DFT results

| Formula | Space group | System | Theory | Remark | Formation energy per atom [eV per atom] | experiment |
|---|---|---|---|---|---|---|
| 1T'-molybdenum(IV) telluride | - | - | PET-OMat-S (machine-learned potential) | doubtful: it includes the strain energy of another functional's geometry | -0.23 | formation enthalpy = -84 kJ/mol, or -0.2902 eV/atom (powder, 298.15 K, quoted from O'Hare and Hope) |
| InS (indium(II) sulfide) | P-6m2 | sheet, 1 ML | PET-MAD-S 1.6+D3(BJ) (machine-learned potential) | - | -0.70 | - |
| In₂Sb₂Te₅Se | - | sheet | DFT-PBEsol | - | -0.18 | - |
| Nb₂SeS₃Br₄ | Cm | sheet, 1 ML | MACE-MPA-0+D3(BJ) (machine-learned potential) | - | -0.95 | - |
| TaWTi6C8 | P2/m | - | SevenNet-l3i5 (machine-learned potential) | - | -0.79 | - |
| SnPb3Te4 | Pm-3m | - | SevenNet-l3i5 (machine-learned potential) | - | -0.39 | - |
| SnSb₂Te₄ | R-3m | sheet, 1 ML | MACE-MPA-0 (machine-learned potential) | doubtful: it includes the strain energy of another functional's geometry | -0.20 | - |
| Li3NbTe3S | R3m | - | PET-OMAD-S (machine-learned potential) | - | -0.75 | - |
| 1T-titanium(IV) selenide | - | - | PET-OMat-S (machine-learned potential) | doubtful: it includes the strain energy of another functional's geometry | -1.08 | - |
| Al₆SbAs₄P | Cm | - | SevenNet-0 (machine-learned potential) | - | -0.45 | - |
| Zn₂Hg₄Se₂STe₃ | Pm | - | DFT-PBE | doubtful: it includes the strain energy of another functional's geometry | -0.29 | - |
| PdTa2S5Se | Cm | - | DFT (LDA) | - | -1.04 | - |
| Ag3PdZn4 | R-3m | - | DFT-PBE | doubtful: it includes the strain energy of another functional's geometry | -0.12 | - |
| Sn₄PbSe₅ | I4/mmm | - | r²SCAN+rVV10 | doubtful: it includes the strain energy of another functional's geometry | -0.50 | - |
| Al₂LiNaSe₄ | C222₁ | - | PET-OMAD-S (machine-learned potential) | - | -0.99 | - |
| Al2InGaO6 | R3 | - | MACE-MPA-0 (machine-learned potential) | - | -2.47 | - |
| TaNbAsP | Imm2 | - | DFT-PBEsol | doubtful: it includes the strain energy of another functional's geometry | -0.85 | - |
| LiIn2 | P-3m1 | - | PBE+D3(BJ) | doubtful: it includes the strain energy of another functional's geometry | -0.16 | - |
| Si5Ge2Sn3 | R3m | - | revPBE | - | 0.13 | - |
| GaAl₂As₃ | Cmc2₁ | - | PET-OMAD-S (machine-learned potential) | - | -0.38 | - |
| Cu₅Mg₃ | Amm2 | - | DFT-PBE | doubtful: it includes the strain energy of another functional's geometry | -0.04 | - |
| Zr₄Hf₂CN₅ | C2/m | - | DFT (r2SCAN) | doubtful | -1.88 | - |
| BaPbZrSnO6 | F-43m | - | DFT-PBE | - | -2.35 | - |
| willemite-II Si3N4 | I-43d | - | DFT-PBEsol | doubtful: it includes the strain energy of another functional's geometry | -1.09 | Si3N4 (P63): formation enthalpy = -828 kJ/mol (powder, 298.15 K, fluorine combustion calorimetry) |
| InAlO₃ | R3c | - | MS2 | doubtful: it includes the strain energy of another functional's geometry | -2.32 | - |
| K3NbSe4 | R3c | - | DFT-PBE | doubtful: it includes the strain energy of another functional's geometry | -1.12 | - |
| Al₄PSbAs₂ | Cm | - | DFT (LDA) | doubtful: it includes the strain energy of another functional's geometry | -0.38 | - |
| CuSe (copper monoselenide) | P6₃/mmc | - | DFT-PBE | - | -0.06 | CuSe (α, P63/mmc): formation enthalpy = -39.5 kJ/mol (298.15 K, direct synthesis calorimetry) |
| InAl₃Cu₂Ni₂ | I4mm | - | SevenNet-0 (machine-learned potential) | doubtful: it relaxed to a cell whose proportions differ from the given one's by over 8% | -0.34 | - |
| TiSiO₄ (titanium orthosilicate) | Pmn2₁ | - | DFT-PBEsol | doubtful: it includes the strain energy of another functional's geometry | -2.89 | - |
| InGa2P3 | Cmc21 | - | WC | doubtful: it includes the strain energy of another functional's geometry | -0.31 | - |
| ZnFe₂LiAs₂ | Pmma | - | DFT-PBE | doubtful: it includes the strain energy of another functional's geometry | -0.19 | - |